wurtzite germanium carbide (P63mc, hexagonal)
functional: PBE
a-axis lattice constant: 3.248 angstrom
cell parameter along the c axis: 5.344 angstrom

BiSbSeTe2 (P21/m, monoclinic)
functional: PBE+D3(BJ)
a-axis lattice constant: 7.346 angstrom
unit-cell edge length b: 4.237 angstrom
cell parameter along the c axis: 10.13 angstrom
density: 7.214 g/cm³
avg. NN distance rNN: 2.984 angstrom
angle β between the conventional lattice vectors a and c: 103.9 °

2H-MoS2 (P63/mmc), Re substituting for Mo, 1 in 8
functional: PBE+D3(BJ)
a-axis lattice constant: 3.141 angstrom
cell parameter along the c axis: 12.01 angstrom
⟨dNN⟩ (dopant site, 6-fold coordination): 2.389 angstrom
relative change in volume per atom: -0.901 %

Ta2WMo2 intermetallic (C2/m, monoclinic)
functional: PBEsol
a-axis lattice constant: 13.08 angstrom
unit-cell edge length b: 4.496 angstrom
cell parameter along the c axis: 2.784 angstrom
density: 15.11 g/cm³
avg. NN distance rNN: 2.733 angstrom
angle β between the conventional lattice vectors a and c: 98.12 °

InGaPAs (Pmm2)
functional: r2SCAN
a-axis lattice constant: 4.063 angstrom
unit-cell edge length b: 4.088 angstrom
cell parameter along the c axis: 5.821 angstrom

C15 ScNi2
functional: PBEsol
a-axis lattice constant: 6.811 angstrom
observed: a = 6.926 Å (diffraction)

cubic perovskite cesium cadmium fluoride, Rb-for-Cs substitution (Rb_Cs), 1/8 substitution
functional: PBEsol
a-axis lattice constant: 4.461 angstrom
⟨dNN⟩ (dopant site, 12-fold coordination): 3.121 angstrom
relative change in volume per atom: -0.443 %

Fe2Pt3Ni3 intermetallic (Pmm2, orthorhombic), Pd-for-Pt substitution (Pd_Pt) (site 2 of 2), Pd doping level: 16.7%
functional: PBEsol
a-axis lattice constant: 3.630 angstrom
unit-cell edge length b: 5.299 angstrom
cell parameter along the c axis: 5.237 angstrom
⟨dNN⟩ (dopant site, 12-fold coordination): 2.637 angstrom
relative change in volume per atom: -0.337 %

magnesium germanium nitride (P3m1, trigonal), Fe-for-Ge substitution (Fe_Ge), at a (0001) biaxial strain of +2% (ordered structure's axes), site fraction 1/9
functional: PBEsol
a-axis lattice constant: 3.273 angstrom
cell parameter along the c axis: 5.272 angstrom
⟨dNN⟩ at the dopant site: 1.723 angstrom
relative change in volume per atom: -0.827 %

SrAl4 intermetallic (I4/mmm, tetragonal), Y-for-Sr substitution (Y_Sr), 1/5 substitution
functional: PBE
a-axis lattice constant: 4.434 angstrom
cell parameter along the c axis: 11.17 angstrom
⟨dNN⟩ (dopant site, 16-fold coordination): 3.458 angstrom
relative change in volume per atom: -2.088 %

Pt2Ga3 intermetallic (P-3m1, trigonal), Au-for-Pt substitution (Au_Pt), 1/12 substitution
functional: PBEsol
a-axis lattice constant: 4.250 angstrom
cell parameter along the c axis: 5.244 angstrom
⟨dNN⟩ (dopant site, 11-fold coordination): 2.780 angstrom
relative change in volume per atom: 0.860 %

GeSi3O8 (Immm), Ga substituting for Ge, 1 in 4
functional: PBEsol
a-axis lattice constant: 5.474 angstrom
unit-cell edge length b: 5.987 angstrom
cell parameter along the c axis: 6.063 angstrom
⟨dNN⟩ (dopant site, 6-fold coordination): 1.917 angstrom
relative change in volume per atom: 0.525 %

Hf3Sb (P63/mmc), Ga substituting for Sb, 1 in 6
functional: PBE
a-axis lattice constant: 6.210 angstrom
cell parameter along the c axis: 5.113 angstrom
⟨dNN⟩ (dopant site, 12-fold coordination): 3.076 angstrom
relative change in volume per atom: -1.061 %

InGaAsSb (P3m1), Sn substituting for Sb, 25% Sn
functional: PBE
a-axis lattice constant: 4.323 angstrom
cell parameter along the c axis: 7.370 angstrom
⟨dNN⟩ (dopant site, 4-fold coordination): 2.748 angstrom
relative change in volume per atom: -0.726 %

trigonal tellurium
functional: PBE
a-axis lattice constant: 4.490 angstrom
cell parameter along the c axis: 5.961 angstrom
density: 6.107 g/cm³
avg. NN distance rNN: 2.902 angstrom
minimum distance between any two atoms: 2.902 angstrom
observed: a = 4.457, c = 5.927 Å (A8, hexagonal, 298 K), density 6.2 g/cm³ (trigonal, 298 K)

Si5C3Ge2 (Cm)
functional: r2SCAN
a-axis lattice constant: 11.49 angstrom
unit-cell edge length b: 3.324 angstrom
cell parameter along the c axis: 8.367 angstrom
density: 3.855 g/cm³
avg. NN distance rNN: 2.000 angstrom
angle β between the conventional lattice vectors a and c: 119.8 °

manganese aluminum boride MAB phase (Cmmm, orthorhombic), C-for-B substitution (C_B), 1/10 substitution
functional: PBE
a-axis lattice constant: 2.865 angstrom
unit-cell edge length b: 11.17 angstrom
cell parameter along the c axis: 2.837 angstrom
⟨dNN⟩ (dopant site, 2-fold coordination): 1.682 angstrom
relative change in volume per atom: 0.196 %

Bi3SbTe6 (R3m), Sn substituting for Bi (site 3 of 3), 16.7% Sn
functional: r²SCAN+D3(BJ)
a-axis lattice constant: 4.335 angstrom
cell parameter along the c axis: 62.42 angstrom
⟨dNN⟩ (dopant site, 6-fold coordination): 3.095 angstrom
relative change in volume per atom: -1.578 %

B2 cesium iodide
functional: PBE
a-axis lattice constant: 4.668 angstrom
density: 4.242 g/cm³
avg. NN distance rNN: 4.043 angstrom
minimum distance between any two atoms: 4.043 angstrom
observed: a = 4.562 Å (CsCl structure, x-ray diffraction), density 4.5 g/cm³ (Na-activated phosphor)

sodium ruthenium platinum antimonide Na4RuPtSb4 (P-1, triclinic)
functional: PBE
a-axis lattice constant: 5.772 angstrom
unit-cell edge length b: 6.331 angstrom
cell parameter along the c axis: 7.781 angstrom

δ-hafnium nitride
functional: LDA
a-axis lattice constant: 4.468 angstrom
density: 14.34 g/cm³
avg. NN distance rNN: 2.234 angstrom
average distance between Hf and its 6 nearest neighbours: 2.234 angstrom
observed: a = 4.518 Å (fcc), density 14 g/cm³

lead tin oxide PbSn3O4 (Pmm2, orthorhombic)
functional: PBE+D3(BJ)
a-axis lattice constant: 3.893 angstrom
unit-cell edge length b: 7.732 angstrom
cell parameter along the c axis: 4.833 angstrom
density: 7.160 g/cm³
avg. NN distance rNN: 2.234 angstrom
mean interlayer spacing ⟨d⟩: 4.833 angstrom

PbSnBr2I2 (R3m)
functional: PBE+D3(BJ)
a-axis lattice constant: 4.440 angstrom
cell parameter along the c axis: 39.85 angstrom

gallium phosphide (I-4m2, tetragonal), Zn-for-Ga substitution (Zn_Ga), (001)-oriented, in-plane biaxial strain of +1.2%, 1 of 16 sites doped
functional: PBE
a-axis lattice constant: 3.938 angstrom
cell parameter along the c axis: 5.439 angstrom
⟨dNN⟩ (dopant site, 4-fold coordination): 2.382 angstrom
relative change in volume per atom: -0.216 %

hafnium zirconium selenide HfZrSe4 (C2/m, monoclinic)
functional: PBE+D3(BJ)
a-axis lattice constant: 13.71 angstrom
unit-cell edge length b: 3.727 angstrom
cell parameter along the c axis: 6.448 angstrom
density: 6.687 g/cm³
avg. NN distance rNN: 2.671 angstrom
angle β between the conventional lattice vectors a and c: 118.0 °

InAlN2 (P3m1)
functional: LDA
a-axis lattice constant: 3.283 angstrom
cell parameter along the c axis: 5.412 angstrom

Zr3Si3N8 (R3, rhombohedral), O-for-N substitution (O_N) (next to 3 Zr), 1/16 substitution
functional: r2SCAN
a-axis lattice constant: 9.247 angstrom
cell parameter along the c axis: 6.703 angstrom
⟨dNN⟩ (dopant site, 3-fold coordination): 1.999 angstrom
relative change in volume per atom: -0.134 %

gallium arsenide, Sn-for-Ga substitution (Sn_Ga), 1/16 substitution
functional: PBE
a-axis lattice constant: 5.795 angstrom
⟨dNN⟩ (dopant site, 4-fold coordination): 2.671 angstrom
relative change in volume per atom: 2.680 %

indium gallium arsenide In4GaAs5 (Cm, monoclinic), Sn-for-In substitution (Sn_In) (site 4 of 4), 1/12 substitution
functional: r2SCAN
a-axis lattice constant: 7.435 angstrom
unit-cell edge length b: 4.271 angstrom
cell parameter along the c axis: 17.61 angstrom
⟨dNN⟩ (dopant site, 4-fold coordination): 2.650 angstrom
relative change in volume per atom: 1.215 %

Si2CN4 (Aea2)
functional: PBE
a-axis lattice constant: 5.528 angstrom
unit-cell edge length b: 14.01 angstrom
cell parameter along the c axis: 4.896 angstrom
density: 2.176 g/cm³
avg. NN distance rNN: 1.500 angstrom
minimum distance between any two atoms: 1.211 angstrom
observed: a = 5.44, b = 13.58, c = 4.81 Å (powder, diffraction, on the paper's own axes)

magnesium zinc oxide MgZn7O8 (Amm2, orthorhombic), N-for-O substitution (N_O) (site 3 of 5), N doping level: 6.25%
functional: PBEsol
a-axis lattice constant: 3.209 angstrom
unit-cell edge length b: 12.84 angstrom
cell parameter along the c axis: 9.157 angstrom
⟨dNN⟩ (dopant site, 4-fold coordination): 1.949 angstrom
relative change in volume per atom: 0.067 %

magnesium zinc oxide Mg5Zn2O7 (C2/m, monoclinic), In-for-Zn substitution (In_Zn), 1/6 substitution
functional: r2SCAN
a-axis lattice constant: 9.562 angstrom
unit-cell edge length b: 4.255 angstrom
cell parameter along the c axis: 6.751 angstrom
⟨dNN⟩ (dopant site, 6-fold coordination): 2.212 angstrom
relative change in volume per atom: 3.175 %